We ran PBEsol on AgAlS2 [P3m1] (+4.5% shear strain between [1-100] and [0001]) and found that its theoretical band-gap energy is 1.74 eV. Experimentally, unstrained AgAlS2 (I-42d) has a band gap of 3.13 eV (single crystal, room-temperature gap). When hexagonal Hf2N2Se [P63/mmc, #194] (under biaxial strain of -0.8% in the (0001) plane) is calculated with DD-PBE0, the theoretical band-gap energy is 1.22 eV. When hexagonal VNb3Se8 [P-6m2, #187] is calculated with r2SCAN+rVV10, the theoretical band-gap energy is 0.00 eV. We ran vdW-DF3-opt2 on trigonal Au6La2Si [P-3m1, #164] and found that its theoretical band-gap energy is 0.00 eV. We ran r2SCAN on trigonal FeBaSbO6 [P312, #149] and found that its theoretical band-gap energy is 1.26 eV. We ran HSE06+D3 on Sr2SeI2 [R-3m] (on the lattice of Sr2TeI2) and found that its theoretical band-gap energy is 4.00 eV. When tetragonal Cr2Sc2Pb3As2O5 [I4/mmm, #139] is calculated with PBEsol, the theoretical band-gap energy is 0.00 eV. When rhombohedral In2YKCl6 [R3, #146] (applied [1-100]–[0001] shear of +1.5%) is calculated with HSE06, the theoretical band-gap energy is 4.69 eV. We ran vdW-DF-cx on monoclinic K2Ge2F4ICl [Pm, #6] and found that its theoretical band-gap energy is 2.65 eV. We ran r2SCAN+rVV10 on LaPtAlGe [Cmcm] (+2% uniaxial strain along [010]) and found that its theoretical band-gap energy is 0.00 eV. We ran HSE06 on orthorhombic InAuSr [Pnma, #62] (under biaxial strain of +1.5% in the (001) plane) and found that its theoretical band-gap energy is 0.00 eV. We ran HSE06+D3(BJ) on monoclinic SnTeS4 [P2/m, #10] and found that its theoretical band-gap energy is 1.31 eV.